Compound & Symmetry & Case & Functional & Remark & Result & experimental value \\
\hline
LuLaGeI$_2$ & - & two-dimensional crystal, two layers, parallel, I over I & PBE+D3(BJ) & doubtful & electron affinity 4.27 eV & - \\
tin sulfide (SnS$_2$) & - & two-dimensional crystal, two layers, parallel, S over S & PBE+D3(BJ) & - & ionization energy 6.72 eV & - \\
Zn2AsBr & - & sheet & PBE+D3(BJ) & - & lattice constant a 4.121 Å; mean distance to the nearest neighbour 2.448 Å; height between the outermost atoms 3.607 Å & - \\
Bi$_2$Se$_2$Te & - & two-dimensional crystal & DFT (r2SCAN) & doubtful: it includes the strain energy of another functional's geometry & energy of formation -0.32 eV/atom & - \\
indium gallium oxide (InGaO$_2$) & - & two-dimensional crystal & optB88-vdW & doubtful & ionization energy 7.69 eV & - \\
indium selenide (InSe) & - & two-dimensional crystal, two layers, turned 180°, Se over a hollow & rev-vdW-DF2 & - & electron affinity 4.99 eV & - \\
VWSeSTe$_2$ & P3m1 & 2 + 2 superlattice & DFT (LDA) & - & energy of formation -0.50 eV/atom & - \\
yttrium tantalum oxide (YTaO$_4$) & P2$_1$ & - & MACE-MPA-0 (machine-learned potential) & - & shear modulus (Hill average) 76.65 GPa; Young's modulus (Hill average) 197.8 GPa; highest zone-centre vibration of the computed cell 761.4 cm⁻¹ & YTaO4 (P2/c): Young's modulus = 182 GPa (film, nanoindentation) \\
potassium silver tantalum oxide (KAgTa$_2$O$_6$) & P4/mmm & 2 + 2 superlattice & DFT-PBEsol & - & energy of formation -2.39 eV/atom & - \\
beryllium yttrium niobium silicide (Be$_2$YNbSi$_2$) & P-3m1 & - & optB88-vdW & doubtful: it includes the strain energy of another functional's geometry & energy of formation -0.52 eV/atom & - \\
InGaNAs & Pmm2 & - & MACE-MPA-0 (machine-learned potential) & doubtful: it relaxed to a cell whose proportions differ from the given one's by over 8% & shear modulus (Hill average) 21.67 GPa; Young's modulus (Hill average) 59.31 GPa & - \\
cadmium zinc nitride (Cd$_2$ZnN$_2$) & I4/mmm & - & DFT-PBEsol & - & lattice constant a 3.377 Å; lattice constant c 12.69 Å; density 7.303 g/cm³; mean distance to the nearest neighbour 2.064 Å; mean distance from Zn to its 2 nearest neighbours 1.839 Å & - \\
Pd-Pt-Au compound PdPtAu$_2$ & P-6m2 & 2 + 2 superlattice & DFT (LDA) & - & energy of formation 0.01 eV/atom & - \\
ReTiS$_2$Te$_2$ & P3m1 & - & rev-vdW-DF2 & - & theoretical band gap 0.00 eV & - \\
Pb2Si2CGe3 & Pmm2 & - & SCAN & - & density of states within about 0.4 eV of the Fermi level 0.274 states/eV per atom & - \\
MnNi3Al4 & P4/mmm & - & DFT (r2SCAN) & doubtful: it includes the strain energy of another functional's geometry & energy of formation -0.59 eV/atom & - \\
MoTiSe$_2$S$_2$ & P-6m2 & 2 + 2 superlattice & PBE+D3(BJ) & - & energy of formation -0.95 eV/atom & - \\
tungsten sulfide (WS$_2$) & P6$_3$/mmc & - & PBE+D3(BJ) & - & volume 17.4 Å³/atom & volume = 17.68 Å³/atom (diffraction) \\
Be2Br3Cl & Cm & - & DFT (LDA) & doubtful: it includes the strain energy of another functional's geometry & energy of formation -1.37 eV/atom & - \\
MoTeSe & R3m & - & PET-MAD-S 1.6+D3(BJ) (machine-learned potential) & - & bulk modulus 45 GPa & - \\
molybdenum selenide (MoSe$_2$) & - & two-dimensional crystal & HSE06@PBE & - & ionization energy 5.44 eV & - \\
V$_2$TiHfC$_2$N$_2$ & P4/mmm & 1 + 1 superlattice & GFN1-xTB (tight binding) & - & shear modulus (Hill average) 117.3 GPa; Young's modulus (Hill average) 300.8 GPa; elastic constant C11 368.8 GPa; elastic constant C12 208.9 GPa; elastic constant C13 94.77 GPa; elastic constant C33 542.4 GPa & - \\
magnesium arsenide (Mg$_3$As$_2$) & Pn-3m & - & PBE+D3(BJ) & doubtful: it includes the strain energy of another functional's geometry & energy of formation -0.43 eV/atom & Mg3As2 (phase not stated): formation enthalpy = -440 kJ/mol (298 K, Knudsen effusion mass spectrometry) \\
C & - & two-dimensional crystal, two layers, parallel, C over C & rVV10 & - & electron affinity 4.29 eV & - \\
SiGeO$_4$ & Pmma & 2 + 2 superlattice & DFT (r2SCAN) & doubtful & hole mass (harmonic mean over directions) 2.009 m_e & - \\
InGaAsP & P-4m2 & 4 + 4 superlattice & DFT-PBEsol & - & volume 24.3 Å³/atom & - \\
Ti2SSe2Te & Pm & - & rev-vdW-DF2 & - & volume 22.7 Å³/atom & - \\
A15 PtNb$_3$ & - & - & rSCAN & doubtful: it includes the strain energy of another functional's geometry & energy of formation -0.43 eV/atom & - \\
GeSSe & - & two-dimensional crystal, two layers, parallel, S over Se & PBE+D3(BJ) & - & binding energy of the two layers 0.224 J/m² & - \\
Mn6ZnHgCN & P4/mmm & 2 + 2 superlattice & MACE-MPA-0 (machine-learned potential) & - & elastic constant C44 79.12 GPa; Poisson's ratio (Hill average) 0.257; longitudinal speed of sound in a polycrystal 5.198 km/s; transverse speed of sound in a polycrystal 2.971 km/s; elastic Debye temperature 427.9 K & - \\
cobalt nickel silicide (CoNiSi$_4$) & R-3m & - & DFT-PBEsol & - & volume 12.7 Å³/atom & - \\
Co-Pt-Cu compound CoPtCu & Imm2 & - & DFT-PBEsol & - & theoretical band gap 0.00 eV & - \\